TiSiC2 (space group #156), -1.5% biaxial strain in the (11-20) plane / PBEsol / mean atomic volume 11.4 Å³ per atom
wurtzite zinc monosulfide / PBEsol (remark: without LO-TO splitting) / highest Γ-point phonon frequency 336 cm⁻¹ [experiment: ZnS (F-43m): highest zone-centre phonon 277.5 cm⁻¹ (16 K, Raman scattering)]
TaSiGe2 (space group #156) / MACE-MPA-0 (machine-learned potential) (remark: doubtful: it relaxed to a cell whose proportions differ from the given one's by over 8%) / ΔHf 0.48 eV per atom
barium lead zirconium oxide BaPbZr2O6 (space group #25), +2% biaxial strain in the (001) plane / r2SCAN / mean atomic volume 15.2 Å³ per atom
tungsten digermanide (space group #139), +1% biaxial strain in the (100) plane / CHGNet 0.3.0 (machine-learned potential) (remark: without LO-TO splitting) / highest Γ-point phonon frequency 183 cm⁻¹
Si2CGe (space group #156), +0.75% uniaxial strain along [1-100] / GFN1-xTB (tight binding) / D(E) averaged from about 0.4 eV below to about 0.4 eV above EF 0.187 states/eV per atom
alpha-elemental bismuth / PBE / mean atomic volume 36.8 Å³ per atom [experiment: volume 35.39 Å³/atom (diffraction)]
europium nickel boride EuNi4B (space group #191) / PBE+U / net magnetic moment μ 1.14 μB/atom
lead zirconium hafnium selenide Pb2ZrHfSe6 (space group #8) / rSCAN / average electron effective mass 0.57 m₀
Li2TiO3 (space group C2/c) / PBE / mean atomic volume 8.8 Å³ per atom
ordered MgS0.875Se0.125 (space group #156), +0.5% uniaxial strain along [1-100] / PBE / strain energy Es 0.099 meV/atom / uniaxial normal stress (compression negative) 0.273 GPa
FePd (space group P63/mmc), +2% biaxial strain in the (0001) plane / TPSS / net magnetic moment μ 1.62 μB/atom [experiment: unstrained FePd (alloy, Fm-3m): saturation moment per atom 1.685 μB (magnetic induction)]
zirconium titanium nitride ZrTi2N3 (space group #71), -0.5% biaxial strain in the (001) plane / r²SCAN+rVV10 / D(E) averaged from about 0.2 eV below to about 0.2 eV above EF 0.409 states/eV per atom
calcium barium hafnium oxide CaBaHf2O6 (space group #38) / PBEsol / ΔHf -3.46 eV per atom
ordered Sn0.2Si0.8C (space group #156), +4.5% uniaxial strain along [11-20], other dimensions held / PBE+D3(BJ) / directional harmonic mean hole mass ⟨1/mh*⟩⁻¹ 0.608 m₀ / strain energy Es 28.44 meV/atom / uniaxial normal stress (compression negative) 16.99 GPa
HfSiC2 (space group #156) / PBEsol / K0 177 GPa
MoReSe4, sheet / WC / D(E) averaged from about 0.2 eV below to about 0.2 eV above EF 0.472 states/eV per atom
ScZnAlO4 (space group R3m), -2.4% biaxial strain in the (0001) plane / r2SCAN / strain energy Es 13.48 meV/atom / mean in-plane stress (negative in compression) -8.732 GPa
ordered Zr0.25Ti0.75O2 (space group #3), at 15 GPa / MACE-MPA-0 (machine-learned potential) / mean atomic volume 9.9 Å³ per atom
BaSi2 (space group P6/mmm), at 2 GPa / RPBE (remark: without LO-TO splitting) / highest Γ-point phonon frequency 396 cm⁻¹ [experiment: BaSi2 (orthorhombic, Pnma): highest zone-centre phonon 486 cm⁻¹ (film, Raman microscopy)]
molybdenum hafnium carbide MoHf2C3 (space group #186) / r2SCAN / D(E) averaged from about 0.4 eV below to about 0.4 eV above EF 0.502 states/eV per atom / near-EF spin polarization 18.84 % / largest local spin magnetic moment μ_spin 0.706 μB
strontium lead titanium oxide SrPbTi2O6 (space group #123), -2% biaxial strain in the (001) plane / r2SCAN (remark: doubtful) / average electron effective mass 0.66 m₀
ordered InP0.5As0.5 (space group #160) / PET-OMat-S+D3(BJ) (machine-learned potential) / shear modulus (VRH average) 27.89 GPa / Hill Young's modulus EH 72.21 GPa / elastic stiffness coefficient c11 102.6 GPa / elastic stiffness coefficient c12 40.33 GPa / elastic stiffness coefficient c13 32.85 GPa / elastic stiffness coefficient c33 110.0 GPa
lead(II) tellurite (space group #11), +2% uniaxial strain along [010] / r2SCAN / calculated bandgap energy 2.77 eV
Mg2PbP2 (space group P-4m2) / PBE / lowest ω_opt(Γ) (< 0 if imaginary) 75.20 cm⁻¹
PbYPI2 (space group #187), at 4 GPa / PBE+D3(BJ) / dilatation ΔV/V -14.34 %
zinc-blende GeC (space group F-43m) / HSEsol / calculated direct band gap 4.565 eV
indium gallium telluride InGaTe3 (space group #194) / PBE / ΔHf -0.10 eV per atom
matlockite-type SrFBr (space group P4/nmm) / r2SCAN / mean atomic volume 22.0 Å³ per atom
lanthanum cobalt phosphide LaCo2P2 (space group #139), on the lattice of LaRu2P2 / PBEsol / nearest-neighbor distance averaged over all atoms 2.465 Å / average of the 4 shortest interatomic distances from the Co site 2.268 Å
SbAsP2 (space group #1), +6.75% shear strain between [010] and [100] / LDA / strain energy Es 21.62 meV/atom / shear stress component 4.695 GPa
intermetallic AuPdSn2 (space group #164) / PBEsol / D(E) averaged from about 0.2 eV below to about 0.2 eV above EF 0.329 states/eV per atom / avg. Fermi velocity vF 10.30 10⁵ m/s